DFT results

Task: estimate the r2SCAN result for RuMgAs [P4/nmm].
Answer: mean atomic volume 17.0 Å3/atom

Task: estimate the r2SCAN+rVV10 result for MgPtTe2Br2 [P3m1].
Answer: mean atomic volume 28.0 Å3/atom

Q: What does r2SCAN+U give for Cr3FeLi4O8 [C2/m]?
A: The mean atomic volume is 8.8 Å3/atom.

Task: estimate the PBE result for orthorhombic FeB4.
Answer: mean atomic volume 7.2 Å3/atom
Experiment gives it a volume of 7.28 Å³/atom (diffraction).

Q: What does r2SCAN+rVV10 give for Cs2CdF4 [I4/mmm]?
A: The mean atomic volume is 20.6 Å3/atom.

Task: estimate the r2SCAN result for Fe8Pt [R-3].
Answer: mean atomic volume 12.2 Å3/atom

Task: estimate the r2SCAN result for OsRbO4 [I41/a].
Answer: mean atomic volume 18.9 Å3/atom

Q: What does PBE give for Ir6VZr [P4/mmm]?
A: The mean atomic volume is 14.9 Å3/atom.

Task: estimate the r2SCAN result for Zn3Cs2N2S [Pc].
Answer: mean atomic volume 25.2 Å3/atom

Q: What does r2SCAN+U give for Mn3O5 [P-1]?
A: The mean atomic volume is 10.3 Å3/atom.

Q: What does r2SCAN give for Li2Fe5S8 [I-4m2]?
A: The mean atomic volume is 20.1 Å3/atom.

Q: What does r2SCAN give for Na2PbI4 [I4/mmm]?
A: The mean atomic volume is 38.9 Å3/atom.

Task: estimate the PBE result for IrTeBr [F-43m].
Answer: mean atomic volume 28.9 Å3/atom

Q: What does r2SCAN give for KNaC2 [P63/mmc]?
A: The mean atomic volume is 20.4 Å3/atom.

Q: What does r2SCAN+U+rVV10 give for V7O6F2 [R-3m]?
A: The mean atomic volume is 10.3 Å3/atom.

Task: estimate the r2SCAN result for MoWN2 [P63/mmc] (NM calculation).
Answer: mean atomic volume 10.1 Å3/atom

Q: What does r2SCAN+rVV10 give for AlK2F5 [P4/mmm]?
A: The mean atomic volume is 15.7 Å3/atom.
When AlK2F5 (P4/mmm) is measured, the volume is 16.45 Å³/atom (diffraction).

Task: estimate the r2SCAN result for EuCa4O5 [I4/mmm].
Answer: mean atomic volume 14.3 Å3/atom

Task: estimate the rev-vdW-DF2 result for MgPd3S6 [C2/m].
Answer: mean atomic volume 18.3 Å3/atom

Q: What does r2SCAN give for Cu2GeSe3 [C2]?
A: The mean atomic volume is 21.8 Å3/atom.
Measurements on Cu2GeSe3 (Cc) find a volume of 21.48 Å³/atom (293 K, diffraction).

Task: estimate the r2SCAN+rVV10 result for GdRbCs2Cl6 [P21/c].
Answer: mean atomic volume 35.7 Å3/atom

Q: What does r2SCAN give for GaPt3 [I-4]?
A: The mean atomic volume is 15.3 Å3/atom.
Experimentally, GaPt3 (P4/mbm) has a volume of 14.76 Å³/atom (diffraction).

Task: estimate the HSEsol result for InLi5Te4 [I-42m].
Answer: mean atomic volume 26.8 Å3/atom

Task: estimate the PBEsol result for CoY2Lu [Pnma].
Answer: mean atomic volume 23.9 Å3/atom